compound & symmetry & functional & result & experiment \\
\hline
GaInAlN$_{3}$ & Imm2 & DFT (r2SCAN) & hole mass (harmonic mean over directions) 0.559 m_e & - \\
AgI & Fm$\bar{3}$m & GFN1-xTB (tight binding) & calculated band gap 1.70 eV & AgI (P63mc): band gap = 2.8 eV \\